When cubic Laves phase ScIr2 is calculated with optB88-vdW, the formation energy per atom is -0.8 eV per atom. Experiment gives ScIr2 (Fd-3m) a formation enthalpy of -198.9 kJ/mol (powder, direct synthesis calorimetry).

We ran AM05 on cubic ErPdBi in F-43m and found that its average volume per atom is 24 Å³/atom.